Computed values

When TaAs2 in C2/m, monoclinic is calculated with PET-OMAD-S (machine-learned potential), the volume per atom is 18 Å³/atom.

When Bi2SSe2 in R-3m, rhombohedral is calculated with r²SCAN+rVV10, the volume per atom is 28 Å³/atom.

When PdAuSn8 in C222, orthorhombic is calculated with PET-OMat-S (machine-learned potential), the volume per atom is 26 Å³/atom.

When FeRu in P4/mmm, tetragonal is calculated with PET-OMat-S (machine-learned potential), the volume per atom is 12 Å³/atom.

We ran r²SCAN on monoclinic Cu2GeS3 in Cc, monoclinic and found that its volume per atom is 18 Å³/atom.

When K2TeO3 in P-3, trigonal is calculated with r²SCAN, the volume per atom is 20 Å³/atom. In experiments on it, the volume is 20.11 Å³/atom (diffraction).

When Cs3Bi2Br9 perovskite is calculated with MACE-MPA-0 (machine-learned potential), the volume per atom is 42 Å³/atom. Experiment gives Cs3Bi2Br9 (P-3m1) a volume of 38.79 Å³/atom (diffraction).

We ran GGA-PBE on Zr2AlN in P63/mmc and found that its volume per atom is 17 Å³/atom.

When BiSbSe3 in Pnma is calculated with GGA-PBE, the volume per atom is 30 Å³/atom.

We ran GGA-PBE on BaZrAl4SiGe3 in Pm and found that its volume per atom is 22 Å³/atom.

When Al4AsP3 in P-43m, cubic is calculated with PET-OMAD-S+D3(BJ) (machine-learned potential), the volume per atom is 20 Å³/atom.

We ran GGA-PBE on Mo6C5 in C2/m and found that its volume per atom is 11 Å³/atom.

We ran MACE-MPA-0 (machine-learned potential) on Pd3RuPt2Si3 in Amm2 and found that its volume per atom is 14 Å³/atom.

We ran PBE+D3(BJ) on Ga4Se2STe3 in Cm, monoclinic and found that its volume per atom is 24 Å³/atom.

We ran PET-OMat-S (machine-learned potential) on ferroelectric LiTaO3 and found that its volume per atom is 11 Å³/atom. Measurements on LiTaO3 (R3c) find a volume of 10.57 Å³/atom (293 K, diffraction).

We ran PET-MAD-S 1.6 (machine-learned potential) on InGa4P5 in Cm and found that its volume per atom is 21 Å³/atom.